DFT results

## LuNbO4 (P4/nbm)
r2SCAN+U results
computed minimum direct energy gap: 4.01 eV

## strontium cadmium iodide Sr2Cd3I10 (P-3m1)
HSE06+D3 results
computed minimum direct energy gap: 3.31 eV
mass density: 5.27 g/cc
energy above the convex hull of competing phases: 36 meV atom⁻¹

## potassium lanthanum hafnium oxide KLaHf2O6 (R32)
HSE06 results
computed minimum direct energy gap: 5.48 eV

## strontium zirconium titanium oxide Sr2ZrTiO6 (P21/c)
HSE06 results
computed minimum direct energy gap: 4.28 eV

## inverse spinel magnesium ferrite (Imma)
r2SCAN+U results
computed minimum direct energy gap: 2.27 eV

## YInTe2 (R-3m)
HSE06 results
computed minimum direct energy gap: 1.24 eV

## FeAsSe (P21/c)
HSE06 results
computed minimum direct energy gap: 1.30 eV
experiment: band gap = 0.6 eV (arsenopyrite type, ceramic, thermal gap, from resistivity at 600-900 K, resistivity vs temperature)

## Cs2InBSe6 (P1)
HSE06 results
computed minimum direct energy gap: 2.67 eV

## mercury molybdenum selenide Hg2MoSe2 (P3m1)
HSEsol results
computed minimum direct energy gap: 0.80 eV
mass density: 9.64 g/cc
energy above the convex hull of competing phases: 39 meV atom⁻¹

## Bi4Se3S3 (Pmc21)
HSE06 results
computed minimum direct energy gap: 1.70 eV

## lutetium tantalum oxide Lu4Ta2O11 (P2)
PBE results
computed minimum direct energy gap: 2.77 eV

## KVO3 (Pbcm)
HSE06 results
computed minimum direct energy gap: 4.66 eV
experiment: band gap = 3.1 eV (powder, 295 K, diffuse reflectance)

## potassium palladium bromide KPd3Br7 (R3)
HSE06 results
computed minimum direct energy gap: 1.09 eV

## K4HgO2F2 (I4/mmm)
r2SCANh results
computed minimum direct energy gap: 3.44 eV
mass density: 3.93 g/cc

## cadmium antimonide Cd13Sb10 (P1)
HSE06 results
computed minimum direct energy gap: 0.55 eV

## Tl2Pb(SeO4)2 (R-3m)
HSE06 results
computed minimum direct energy gap: 5.06 eV

## lithium manganese iron oxide Li4MnFe3O8 (C2/m)
r2SCAN+U results
computed minimum direct energy gap: 1.04 eV

## Mn2SnSe4 (C2/m)
HSE06 results
computed minimum direct energy gap: 0.76 eV

## Ca2FeSbO6 (P21/c)
r2SCAN+U results
computed minimum direct energy gap: 2.55 eV

## TiSiO4 (titanium orthosilicate) (F-43m)
HSE06 results
computed minimum direct energy gap: 6.20 eV
mass density: 1.91 g/cc
energy above the convex hull of competing phases: 36 meV atom⁻¹

## cesium silver fluoride Cs3AgF4 (Pm-3m)
HSE06 results
computed minimum direct energy gap: 4.06 eV

## SiH3Cl (monochlorosilane) (Cmc21)
HSE06+D3 results
computed minimum direct energy gap: 7.15 eV
mass density: 1.34 g/cc

## TlThF5 (P21/m)
r2SCAN results
computed minimum direct energy gap: 4.90 eV

## LiVO3 (C2/m)
r2SCAN+rVV10 results
computed minimum direct energy gap: 3.44 eV
experiment: LiVO3 (C2/c): band gap = 3.1 eV (powder, 295 K, diffuse reflectance)